First-principles data

formula, symmetry, system, theory, remark, result, measured
Mg6Pd2Zn, P-3m1, -, rev-vdW-DF2, doubtful: it includes the strain energy of another functional's geometry, formation energy per atom -0.31 eV per atom, -
Ag3Zn3In, P63/m, "(0001) surface, 11.6 Å film", rev-vdW-DF2, -, vacuum work function 4.65 eV, -
monoclinic Sr₆S₅Se, "C2/m, #12", "(010) facet, film 19.1 angstroms in thickness", hybrid DFT (HSE06), -, mean distance to the closest neighbouring atom 2.959 Å; film thickness measured between the outermost atomic centers 17.08 Å; separation of the closest pair of atoms 2.888 Å, -
trigonal Ti₂SiMoC₄, "P3m1, #156", "Sb_Si (site 1 of 2), site fraction 1/6", DFT (r2SCAN), -, DOS near EF (about ±0.4 eV) 0.383 states/eV per atom, -
hexagonal Mo₂Ir₃Rh₃, "P-6m2, #187", "Pt_Ir, site fraction 1/9", AM05, -, DOS near EF (about ±0.4 eV) 0.776 states/eV per atom, -
tetragonal ordered In₀.₇₅Al₀.₂₅As, "P-4m2, #115", "V_As⁰ (next to 2 Al and 2 In), 32-atom supercell, elemental reference states", hybrid DFT (HSE06), doubtful: it includes the strain energy of another functional's geometry, ΔEf 3.59 eV, -
rhombohedral KZrTe₂, "R3m, #160", "(11-20) facet, film 4.1 angstroms in thickness", DFT (r2SCAN), doubtful: the cell's symmetry or starting geometry may have kept it from a lower structure, DOS near EF (about ±0.2 eV) 0.938 states/eV per atom, -
orthorhombic ordered Si₀.₅Ge₀.₂₅Sn₀.₂₅, "Fmm2, #42", -, DFT (PBEsol), -, formation energy per atom 0.18 eV per atom, -
trigonal ordered Ta₀.₅Nb₀.₅WSe₄, "P3m1, #156", "V_W⁰ (site 1 of 2), 36-atom supercell, elemental reference states", DFT (PBEsol), doubtful: it includes the strain energy of another functional's geometry, ΔEf 4.94 eV, -
Hf4InN3, P63/mmc, -, r2SCAN+D3(BJ)-ATM, -, DOS near EF (about ±0.4 eV) 0.228 states/eV per atom, -
rhombohedral LaPt₄CuGa₂, "R-3m, #166", "(11-20) facet, film 8.5 angstroms in thickness", rev-vdW-DF2, -, vacuum work function 4.65 eV, -
KAgRuCl6, P312, "neutral Ag interstitial, 27-atom cell, from the pure elements", MACE-MPA-0 (machine-learned potential), -, ΔEf -0.51 eV, -
Heusler TaNi₂Al, -, "(110) facet, film 10.5 angstroms in thickness", r2SCAN+rVV10, -, DOS near EF (about ±0.2 eV) 0.571 states/eV per atom, -
ReCr2O6, P42/mnm, "(100) surface, 4.5 Å film", DFT (PBEsol), -, net magnetization 0.64 μ_B/atom, -
body-centered cubic tungsten, -, "Zr_W, site fraction 1/32", DFT (PBEsol), doubtful, energy of substitution -0.14 eV, -
hexagonal HfNb₂N₃, "P-6m2, #187", "H_N (site 1 of 3), site fraction 1/24", DFT (r2SCAN), -, energy of substitution 3.22 eV, -
monoclinic K₂PbSn₂Se₄, "C2/m, #12", "(010) facet, film 4.2 angstroms in thickness", r2SCAN+rVV10, -, E_vac − E_CBM 3.52 eV, -
tetragonal BaGa₃Si, "I4mm, #107", "Ga_Si⁰, calculated in a cell of 45 atoms", SOGGA, -, DOS near EF (about ±0.4 eV) 0.277 states/eV per atom, -
YZnSn₂, -, "slab model of the (100) surface, with a thickness of about 9 Å", DFT (PBEsol), -, DOS near EF (about ±0.2 eV) 0.530 states/eV per atom, -
trigonal Ba₃InSb₂O₉, "P-3m1, #164", "V_Ba⁰ (site 1 of 2), calculated in a cell of 45 atoms", hybrid DFT (HSE06), -, DOS near EF (about ±0.4 eV) 0.030 states/eV per atom, -
spinel GeCu2O4, I41/amd, -, optPBE-vdW, "not the ground state; doubtful: the moment doesn't fit the electron count, so bands are partly filled on this k-mesh", calculated largest spacing between adjacent energy levels near the Fermi level 0.341 eV; calculated occupied-unoccupied gap 0.000 eV, -
tetragonal Ca₄Mg, "I4/m, #87", -, PET-OMat-S (machine-learned potential), -, lowest zone-center optical phonon frequency (negative if imaginary) 60.29 cm^-1, -
monoclinic MgCd₂Te₃, "P2₁, #4", "V_Te⁰ (site 3 of 3), 24-atom supercell, elemental reference states", hybrid DFT (HSE06), doubtful: it includes the strain energy of another functional's geometry, ΔEf 3.23 eV, -
rhombohedral HfAs, "R3m, #160", "Hfᵢ⁰, 28-site supercell, μ_Hf at the Hf-rich limit", DFT (r2SCAN), -, ΔEf 4.16 eV, -
tetragonal Hg₂Zn₅Te₇, "I-4m2, #119", -, hybrid DFT (HSE06), -, calculated largest spacing between adjacent energy levels near the Fermi level 1.192 eV; calculated occupied-unoccupied gap 1.192 eV, -
tetragonal ZrNb₄Mn₅, "P4/mmm, #123", "(101) facet, film 6.0 angstroms in thickness", HSE12s, -, net magnetization 0.95 μ_B/atom, -
Rh6CoPt2, C2/m, "(100) surface, 5.4 Å film", DFT (r2SCAN), -, DOS near EF (about ±0.2 eV) 1.125 states/eV per atom; near-EF spin polarization -24.36 %; maximum site-projected spin moment 2.382 μ_B, -
tetragonal Zr₄Ru, "I4/m, #87", "Ru_Zr⁰, 25-site supercell, μ_Ru at the Ru-rich limit", DFT (r2SCAN), -, ΔEf -0.24 eV, -
Zr2Ti3RuN6, C2/m, -, hybrid DFT (HSE06), doubtful: it includes the strain energy of another functional's geometry, formation energy per atom -1.42 eV per atom, -
monoclinic V₅S₈ (pentavanadium octasulfide), "C2/m, #12", -, DFT (r2SCAN), -, maximum site-projected spin moment 1.928 μ_B, "ordered moment 1.5 μB (for V, neutron diffraction)"
orthorhombic Cs₂PdS₂, "Immm, #71", "(010) facet, film 11.0 angstroms in thickness", r2SCAN+SOC, -, ionisation energy 3.82 eV, -
Sc6ReO12, R-3, -, DFT (PBEsol), -, mean atomic volume 11.2 A^3/atom, -